compound & space group & system & lab value & functional & result \\
\hline
ordered Mg0.5Zn0.5O & P-6m2, no. 187 & [1-100] axis strained uniaxially by -2% & - & DFT-PBEsol & Hill-averaged shear modulus G_H 51.11 GPa; VRH-averaged elastic modulus E 137.3 GPa; strain energy per atom 1.406 meV atom⁻¹; uniaxial tensile stress (negative in compression) -1.768 GPa; Hill-averaged Poisson ratio 0.343 \\
defect chalcopyrite CdGa2Se4 & I-4 & - & - & DFT-PBEsol & Hill-averaged shear modulus G_H 20.31 GPa; VRH-averaged elastic modulus E 51.39 GPa; elastic stiffness c11 52.89 GPa; elastic stiffness c12 23.14 GPa; elastic stiffness c13 30.81 GPa \\
thiogallate-type CdAl2Se4 & - & - & - & DFT-PBEsol & Hill-averaged shear modulus G_H 20.12 GPa; VRH-averaged elastic modulus E 51.01 GPa; elastic stiffness c11 53.65 GPa; elastic stiffness c12 23.56 GPa; elastic stiffness c13 30.91 GPa \\
rock salt RbCl & - & - & shear modulus 7.5 GPa (cubic, polycrystal, 293 K), Young's modulus 19.73 GPa (NaCl structure, polycrystal, 298 K, Voigt-Reuss-Hill average of single-crystal constants, from single-crystal elastic constants), C11 36.4 GPa (rocksalt), C12 6.2 GPa (single crystal, 300 K), C44 4.7 GPa (295 K) & DFT-PBE & Hill-averaged shear modulus G_H 7.67 GPa; VRH-averaged elastic modulus E 19.51 GPa; elastic stiffness c11 31.80 GPa; elastic stiffness c12 5.42 GPa; elastic stiffness c44 5.25 GPa; maximum phonon frequency at Γ (simulation cell) 116.0 cm-1 \\
La4As3P & Pm-3m & - & - & PET-OMAD-S (machine-learned potential) & Hill-averaged shear modulus G_H 17.19 GPa; VRH-averaged elastic modulus E 48.28 GPa; maximum phonon frequency at Γ (simulation cell) 142.9 cm-1; mixing energy relative to LaP and LaAs in the Fm-3m structure 2.410 meV atom⁻¹; Hill-averaged Poisson ratio 0.404; v_L (polycrystal) 4.249 km/s \\
cubic Laves phase Au2Bi & - & - & - & PET-OMAD-S (machine-learned potential) & Hill-averaged shear modulus G_H 25.21 GPa; VRH-averaged elastic modulus E 70.67 GPa; elastic stiffness c11 147.5 GPa; elastic stiffness c12 106.3 GPa; elastic stiffness c44 28.87 GPa; Hill-averaged Poisson ratio 0.402 \\
antifluorite Li2Te & - & - & - & PET-OMAD-S (machine-learned potential) & Hill-averaged shear modulus G_H 15.36 GPa; VRH-averaged elastic modulus E 38.85 GPa; elastic stiffness c11 43.75 GPa; elastic stiffness c12 19.41 GPa; elastic stiffness c44 17.94 GPa; maximum phonon frequency at Γ (simulation cell) 383.4 cm-1 \\
xenotime-type LuPO4 & - & pressurized to 3 GPa & LuPO4 (I41/amd) at ambient pressure: shear modulus 73.3 GPa (Hill average of elastic constants measured by Brillouin scattering), Young's modulus 192.1 GPa (Hill average of elastic constants measured by Brillouin scattering), C11 320 GPa (Brillouin scattering), C12 36 GPa (Brillouin scattering), C13 115 GPa (Brillouin scattering), C33 382 GPa (Brillouin scattering) & PET-OMAD-S (machine-learned potential) & Hill-averaged shear modulus G_H 48.37 GPa; VRH-averaged elastic modulus E 126.5 GPa; elastic stiffness c11 180.8 GPa; elastic stiffness c12 35.05 GPa; elastic stiffness c13 72.86 GPa; elastic stiffness c33 313.0 GPa \\
Cs2SnBr5Cl & I4mm, no. 107 & - & - & PET-OMat-S (machine-learned potential) & Hill-averaged shear modulus G_H 3.83 GPa; VRH-averaged elastic modulus E 9.90 GPa; maximum phonon frequency at Γ (simulation cell) 256.7 cm-1; mixing energy relative to Cs2SnCl6 and Cs2SnBr6 in the Fm-3m structure 1.618 meV atom⁻¹; Hill-averaged Poisson ratio 0.291; v_L (polycrystal) 1.835 km/s \\
BaAlSiH & P3m1, no. 156 & - & - & PET-OMAD-S (machine-learned potential) & Hill-averaged shear modulus G_H 36.76 GPa; VRH-averaged elastic modulus E 88.24 GPa; elastic stiffness c11 119.2 GPa; elastic stiffness c12 33.34 GPa; elastic stiffness c13 25.19 GPa; elastic stiffness c33 60.99 GPa \\
ScGaPAs & R3m, no. 160 & using the InGaPAs cell parameters & - & PET-OMAD-S (machine-learned potential) & Hill-averaged shear modulus G_H 11.13 GPa; VRH-averaged elastic modulus E 31.64 GPa; elastic stiffness c11 87.85 GPa; elastic stiffness c12 52.88 GPa; elastic stiffness c13 52.61 GPa; elastic stiffness c33 114.3 GPa \\
Ti3CN2 & P-3m1, no. 164 & - & - & PET-MAD-S 1.6 (machine-learned potential) & Hill-averaged shear modulus G_H 165.9 GPa; VRH-averaged elastic modulus E 408.1 GPa; elastic stiffness c11 466.3 GPa; elastic stiffness c12 139.7 GPa; elastic stiffness c13 155.4 GPa; elastic stiffness c33 433.4 GPa \\